Simulation summary

Task: estimate the DFT-r2SCAN result for Ba2MgO3 in P-3m1.
Answer: cell volume per atom 16.9 Å³ per atom

Q: What does r2SCAN+rVV10 give for P42/mnm FeF2(110) on P42/mnm SnO2(110), fit 3?
A: The separation work is 2.13 J/m2, the minimum atom–atom distance between film and substrate is 1.94 angstrom and the interface dipole barrier is -0.915 eV.

Q: What does r2SCAN+rVV10 give for Na(110) on top of Mg3Sb2(10-11)?
A: The minimum atom–atom distance between film and substrate is 3.02 angstrom and the interface dipole barrier is -0.144 eV.

Q: What does r2SCAN+rVV10 give for Ca4As2O(001) on top of MgB4(101)?
A: The separation work is 1.83 J/m2, the minimum atom–atom distance between film and substrate is 2.24 angstrom and the interface dipole barrier is -0.555 eV.

Q: What does DFT-r2SCAN give for AuTl2 in I4/mcm?
A: The cell volume per atom is 25.6 Å³ per atom.
In the lab, it shows a volume of 24.60 Å³/atom (diffraction).

Q: What does r2SCAN+rVV10 give for Pbam PbZrO3(001) on I-42d MgGeAs2(001)?
A: The separation work is 1.08 J/m2, the minimum atom–atom distance between film and substrate is 1.99 angstrom and the interface dipole barrier is -1.35 eV.

Q: What does HSE06 + SOC give for the ZnCdSe (Zn content 56.25%)/ZnMgSe (Zn content 81.25%) interface grown on Zn0.75Cd0.25Se(001)?
A: The conduction band lineup (Zn0.8125Mg0.1875Se measured from Zn0.5625Cd0.4375Se) is 0.444 eV, the valence band lineup (Zn0.5625Cd0.4375Se measured from Zn0.8125Mg0.1875Se) is 0.186 eV, the calculated bandgap of Zn0.5625Cd0.4375Se is 1.79 eV and the calculated bandgap of Zn0.8125Mg0.1875Se is 2.42 eV.

Task: estimate the r2SCAN+rVV10 result for Te(10-10) on top of SrO(100).
Answer: separation work 0.444 J/m2, minimum atom–atom distance between film and substrate 2.23 angstrom and interface dipole barrier 1.45 eV

Task: estimate the r2SCAN+rVV10 with HSE06 band edges result for the BaMg2Sb2(0001)/Ge(111) interface.
Answer: valence band lineup (BaMg2Sb2 measured from Ge) -0.177 eV and conduction band lineup (BaMg2Sb2 measured from Ge) 0.318 eV

Task: estimate the r2SCAN+rVV10 result for the 2D heterostructure CF/SnS2.
Answer: binding energy E_b 12.7 meV Å⁻² and interlayer separation 3.05 angstrom

Q: What does r2SCAN+rVV10 give for FePt(001) on top of BaWO4(001)?
A: The minimum atom–atom distance between film and substrate is 1.93 angstrom and the interface dipole barrier is 1.35 eV.

Q: What does r2SCAN+rVV10 give for BaHfN2(001) on top of BaSnO3(100)?
A: The separation work is 3.44 J/m2, the minimum atom–atom distance between film and substrate is 2.15 angstrom and the interface dipole barrier is -2.73 eV.

Task: estimate the r2SCAN with hybrid band edges result for amorphous Al0.9B0.1O0.6N0.6 on GaN (remark: a learned potential made the glass; this method failed a lab check: barrier for electrons).
Answer: conduction band lineup (Al0.9B0.1O0.6N0.6 measured from GaN) 1.79 eV

Task: estimate the r2SCAN+rVV10 result for P63/mmc CuAlO2(11-20) on P3221 SiO2(10-10).
Answer: minimum atom–atom distance between film and substrate 1.69 angstrom

Task: estimate the r2SCAN+rVV10 result for K3Sb(0001) on top of Si(111).
Answer: minimum atom–atom distance between film and substrate 2.60 angstrom

Q: What does r2SCAN+rVV10 give for BaF2(110) on top of InP(100), fit 4?
A: The separation work is 0.408 J/m2, the minimum atom–atom distance between film and substrate is 2.26 angstrom and the interface dipole barrier is -1.76 eV.

Task: estimate the r2SCAN+rVV10 with HSE06 band edges result for the SrCaGe(001)/triclinic HfZrO4(001) [baddeleyite (001)] interface.
Answer: valence band lineup (SrCaGe measured from HfZrO4) 4.56 eV and conduction band lineup (SrCaGe measured from HfZrO4) 0.0501 eV

Task: estimate the r2SCAN+rVV10 result for the 2D heterostructure MoSTe/Mo0.25W0.75Te2.
Answer: binding energy E_b 17.5 meV Å⁻², interlayer separation 3.94 angstrom and interfacial dipole step ΔV -0.0337 eV

Q: What does r2SCAN+rVV10 give for Fm-3m ScSe(100) on Pnma Sb2Se3(100)?
A: The minimum atom–atom distance between film and substrate is 2.64 angstrom and the interface dipole barrier is -1.12 eV.

Task: estimate the r2SCAN+rVV10 with HSE06 band edges result for monolayer Sb2Te3 on In(101) (remark: this method failed a lab check: a barrier's change between two contacts, against spectra).
Answer: n-SBH -0.263 eV and p-SBH 0.997 eV

Task: estimate the r2SCAN+rVV10 result for TiN(100) on top of WC(11-20), fit 4.
Answer: separation work 2.44 J/m2, minimum atom–atom distance between film and substrate 2.02 angstrom and junction contact potential -1.99 eV

Q: What does r2SCAN with HSE06 band edges give for TiGe2 on CdSe(0001) (remark: this method failed a lab check: a barrier's change between two contacts on one III–V crystal; this method failed a lab check: a barrier's change between two nitrides or other such compounds on Si or Ge)?
A: The n-SBH is -0.329 eV and the p-SBH is 1.74 eV.

Q: What does r2SCAN+rVV10 with HSE06 band edges give for a film of Rh(111) on SrMg2N2(0001) (remark: this method failed a lab check: a barrier's change between two metals on one substrate)?
A: The n-SBH is 2.07 eV and the p-SBH is 0.877 eV.

Task: estimate the r2SCAN+rVV10 with HSE06 band edges result for the Li2O(111)/ZnAl2O4(111) interface.
Answer: valence band lineup (Li2O measured from ZnAl2O4) 0.448 eV and conduction band lineup (Li2O measured from ZnAl2O4) 1.08 eV

Q: What does r2SCAN+rVV10 give for the 2D heterostructure MoSi2N4/BiClTe?
A: The binding energy E_b is 14.5 meV Å⁻², the interlayer separation is 3.55 angstrom and the interfacial dipole step ΔV is -0.113 eV.

Task: estimate the r2SCAN+rVV10 with HSE06 band edges result for the TaON(100)/monoclinic BiVO4(010) interface.
Answer: valence band lineup (TaON measured from BiVO4) 0.554 eV and conduction band lineup (TaON measured from BiVO4) 0.493 eV

Task: estimate the r2SCAN+rVV10 result for P63/mmc Tb(0001) on Imma Zn2SnO4(101) [spinel (111)].
Answer: minimum atom–atom distance between film and substrate 2.14 angstrom and interface dipole barrier 0.503 eV

Q: What does DFT-r2SCAN give for HfRhZn in Cmcm?
A: The E_f is -0.74 eV per atom.

Task: estimate the r2SCAN+rVV10 result for GaAs(111)A on top of trigonal La2O3(0001), fit 2.
Answer: separation work 1.24 J/m2, minimum atom–atom distance between film and substrate 2.01 angstrom and interface dipole barrier 1.40 eV

Q: What does r2SCAN+rVV10 with HSE06 band edges give for the NaF(100)/cubic GaN(110) interface, fit 2?
A: The valence band lineup (NaF measured from GaN) is -3.47 eV and the conduction band lineup (NaF measured from GaN) is 2.36 eV.

Q: What does r2SCAN+rVV10 with HSE06 band edges give for the Y2GeO5(10-1)/TaON(11-1) interface?
A: The valence band lineup (Y2GeO5 measured from TaON) is -1.66 eV and the conduction band lineup (Y2GeO5 measured from TaON) is 1.12 eV.

Task: estimate the r2SCAN+rVV10 with HSE06 band edges result for the CuInO2(11-20)/SnO2(110) interface, fit 2.
Answer: valence band lineup (CuInO2 measured from SnO2) 2.47 eV and conduction band lineup (CuInO2 measured from SnO2) 1.30 eV